DFT results

PBEsol run on wurtzite cadmium sulfide finished: cell volume per atom = 24.6 Å3/atom [measured: volume 25.12 Å³/atom (diffraction)]
GFN1-xTB (tight binding) run on rock salt titanium nitride finished: cell volume per atom = 9.2 Å3/atom [measured: volume 9.49 Å³/atom (diffraction)]
PBEsol run on alpha-magnesium antimonide, under an applied pressure of 3 GPa finished: cell volume per atom = 24.4 Å3/atom [measured: Mg3Sb2 (P-3m1) at ambient pressure: volume 26.18 Å³/atom (diffraction)]
optB88-vdW run on RuIr [No. 187] finished: cell volume per atom = 14.3 Å3/atom
r2SCAN+rVV10 run on silicon carbide [No. 44] finished: cell volume per atom = 11.2 Å3/atom [measured: SiC (51-layer polytype, R3m): volume 10.34 Å³/atom (diffraction)]
SCAN run on B3 zinc oxide, -1.5% [111] uniaxial strain finished: cell volume per atom = 11.7 Å3/atom [measured: unstrained ZnO (P63mc): volume 11.90 Å³/atom (293 K, diffraction)]
r2SCAN+D3(BJ) run on KNaTe [P4/nmm] finished: cell volume per atom = 33.9 Å3/atom [measured: KNaTe (Pnma): volume 33.78 Å³/atom (diffraction)]
PET-OMAD-S (machine-learned potential) run on MgZn2Se2Te [No. 156] finished: cell volume per atom = 25.6 Å3/atom
PBE run on cubic calcium fluoride finished: cell volume per atom = 13.9 Å3/atom [measured: volume 13.59 Å³/atom (diffraction)]
PBE run on zinc-blende ZnS [F-43m], -1.5% biaxial strain in the (001) plane finished: cell volume per atom = 20.0 Å3/atom [measured: unstrained ZnS (F-43m): volume 19.09 Å³/atom (diffraction)]
r2SCAN run on AlB2-type TaB2 [P6/mmm], -3% biaxial strain in the (11-20) plane finished: cell volume per atom = 8.7 Å3/atom [measured: unstrained TaB2 (P6/mmm): volume 8.90 Å³/atom (diffraction)]
LDA run on Ca2TeSe [No. 123] finished: cell volume per atom = 27.4 Å3/atom
PET-OMAD-S (machine-learned potential) run on rock-salt RbCl [Fm-3m], at 1 GPa finished: cell volume per atom = 33.2 Å3/atom [measured: RbCl (Fm-3m) at ambient pressure: volume 35.60 Å³/atom (diffraction)]
PBEsol run on NaCl-type barium sulfide, (001) biaxial strain, ε = -1% finished: cell volume per atom = 31.3 Å3/atom [measured: unstrained BaS (Fm-3m): volume 32.58 Å³/atom (diffraction)]
GFN1-xTB (tight binding) run on w-boron nitride, (11-20) biaxial strain, ε = +0.8% finished: cell volume per atom = 6.0 Å3/atom [measured: unstrained BN (F-43m): volume 5.91 Å³/atom (diffraction)]
r2SCAN run on tetragonal platinum(II) sulfide, under an applied pressure of 8 GPa finished: cell volume per atom = 17.7 Å3/atom [measured: PtS (P42/mmc) at ambient pressure: volume 18.36 Å³/atom (diffraction)]
PBE run on CsCl-type GaRu finished: cell volume per atom = 13.9 Å3/atom [measured: volume 13.64 Å³/atom (diffraction)]
WC run on cubic boron phosphide, +1.5% [111] uniaxial strain finished: cell volume per atom = 11.9 Å3/atom [measured: unstrained BP (F-43m): volume 11.77 Å³/atom (diffraction)]
PBEsol run on frankdicksonite (barium fluoride) finished: cell volume per atom = 19.5 Å3/atom [measured: volume 19.86 Å³/atom (diffraction)]
PBEsol run on face-centered cubic platinum, under an applied pressure of 1.5 GPa finished: cell volume per atom = 15.0 Å3/atom [measured: Pt (Fm-3m) at ambient pressure: volume 15.09 Å³/atom (diffraction)]
PBEsol run on NaAg3Cl4 [No. 221] finished: cell volume per atom = 20.4 Å3/atom
PET-OMAD-S (machine-learned potential) run on Ga2NP [No. 156] finished: cell volume per atom = 15.5 Å3/atom
PBEsol run on TiZrC2 [I41/amd] finished: cell volume per atom = 11.4 Å3/atom
PBE run on Ta [Im-3m], +2% biaxial strain in the (001) plane finished: cell volume per atom = 18.6 Å3/atom [measured: unstrained Ta (Im-3m): volume 18.01 Å³/atom (diffraction)]